Simulation summary

La3Fe4O12 in No. 25 by r²SCAN+U => largest atomic magnetic moment 3.57 μB, magnetic polarization J 0.00 T, abs(P(E_F)) 0.0 %, energy by which FM order is favored over the best competing order -20 meV per magnetic atom
NpSe3 in No. 11 by DFT (r2SCAN) (remark: the magnetic order is undecided) => largest atomic magnetic moment 3.09 μB, magnetic polarization J 0.00 T, abs(P(E_F)) 0.0 %, energy by which FM order is favored over the best competing order 0.0 meV per magnetic atom
Gd2NCl3 in No. 72 by DFT (PBE) => largest atomic magnetic moment 6.77 μB, magnetic polarization J 0.00 T, energy by which FM order is favored over the best competing order -4 meV per magnetic atom
Y3Co2Se2 in No. 166 by DFT (LDA) (remark: the magnetic order is undecided) => largest atomic magnetic moment 0.29 μB, magnetic polarization J 0.04 T, abs(P(E_F)) 65 %, energy by which FM order is favored over the best competing order 0.0 meV per magnetic atom
CsAgFeF6 in No. 76 by r²SCAN+rVV10 => largest atomic magnetic moment 3.90 μB, magnetic polarization J 0.00 T, energy by which FM order is favored over the best competing order -27 meV per magnetic atom
KMnO2 in No. 12 by DFT (PBEsol) => largest atomic magnetic moment 3.01 μB, magnetic polarization J 0.00 T, energy by which FM order is favored over the best competing order -120 meV per magnetic atom
ZrFe4Si2 in No. 58 by DFT (r2SCAN) => largest atomic magnetic moment 2.58 μB, magnetic polarization J 1.15 T, abs(P(E_F)) 4 %, energy by which FM order is favored over the best competing order 4 meV per magnetic atom
KRu2Cl6 in No. 162 by DFT (r2SCAN) => largest atomic magnetic moment 0.40 μB, magnetic polarization J 0.05 T, energy by which FM order is favored over the best competing order 0.0 meV per magnetic atom
Co5Al4Si2 in Immm by DFT (r2SCAN) => largest atomic magnetic moment 0.46 μB, magnetic polarization J 0.00 T, abs(P(E_F)) 0.0 %, energy by which FM order is favored over the best competing order -1.7 meV per magnetic atom
SrFe4B4 in P42/n by DFT (r2SCAN) => largest atomic magnetic moment 1.82 μB, magnetic polarization J 0.00 T, abs(P(E_F)) 0.0 %, energy by which FM order is favored over the best competing order -68 meV per magnetic atom
Ti2Fe3P in No. 194 by DFT (r2SCAN) => largest atomic magnetic moment 2.26 μB, magnetic polarization J 0.70 T, abs(P(E_F)) 6 %, energy by which FM order is favored over the best competing order -169 meV per magnetic atom
CuV4S8 in No. 216 by DFT (r2SCAN) => largest atomic magnetic moment 1.29 μB, magnetic polarization J 0.27 T, abs(P(E_F)) 81 %, energy by which FM order is favored over the best competing order 5 meV per magnetic atom
NaCrTcO4 in No. 36 by r²SCAN+U => largest atomic magnetic moment 2.30 μB, magnetic polarization J 0.00 T, energy by which FM order is favored over the best competing order -131 meV per magnetic atom
zircon-type TmCrO4 by DFT (PBE) (remark: 4f moments left out) => largest atomic magnetic moment 0.75 μB, magnetic polarization J 0.15 T, abs(P(E_F)) 100 %, energy by which FM order is favored over the best competing order 13 meV per magnetic atom
Cr2O2(CO3) in No. 15 by DFT (r2SCAN) => largest atomic magnetic moment 2.29 μB, magnetic polarization J 0.00 T, energy by which FM order is favored over the best competing order -27 meV per magnetic atom
MnTe2 in I41/amd by DFT (r2SCAN) => largest atomic magnetic moment 3.88 μB, magnetic polarization J 0.46 T, abs(P(E_F)) 30 %, energy by which FM order is favored over the best competing order 16 meV per magnetic atom [lab value: MnTe2 (cubic, Pa-3): ordered moment = 5 μB (for Mn, 4.2 K)]
CsRuSe2 in No. 12 by DFT (r2SCAN) => largest atomic magnetic moment 1.11 μB, magnetic polarization J 0.00 T, energy by which FM order is favored over the best competing order -36 meV per magnetic atom
Na2FePtO4(OH) in No. 12 by r²SCAN+U (remark: the magnetic order is undecided) => largest atomic magnetic moment 3.99 μB, magnetic polarization J 0.54 T, energy by which FM order is favored over the best competing order 0.0 meV per magnetic atom
EuH2P2O5 in No. 38 by r²SCAN+rVV10 (remark: the magnetic order is undecided) => largest atomic magnetic moment 6.77 μB, magnetic polarization J 0.61 T, energy by which FM order is favored over the best competing order 0.0 meV per magnetic atom
KMgCrF6 in No. 166 by r²SCAN+U => largest atomic magnetic moment 2.38 μB, magnetic polarization J 0.00 T, energy by which FM order is favored over the best competing order -18.7 meV per magnetic atom
2H-BaCoO3 in P63/mmc by r²SCAN+U (remark: the magnetic order is undecided) => largest atomic magnetic moment 0.97 μB, magnetic polarization J 0.18 T, energy by which FM order is favored over the best competing order 0.0 meV per magnetic atom [lab value: ordered moment = 0.53 μB (hexagonal, chains of face-sharing CoO6 octahedra, for Co, neutron powder diffraction)]
Cr4O5(OH)3 in No. 6 by r²SCAN+U => largest atomic magnetic moment 2.41 μB, energy by which FM order is favored over the best competing order 7 meV per magnetic atom
V2F9 in P1 by r²SCAN+U => largest atomic magnetic moment 0.43 μB, magnetic polarization J 0.08 T, energy by which FM order is favored over the best competing order 1 meV per magnetic atom
MnV2Cl6 in Pnn2 by r²SCAN+U+rVV10 => largest atomic magnetic moment 4.50 μB, magnetic polarization J 0.30 T, energy by which FM order is favored over the best competing order -87 meV per magnetic atom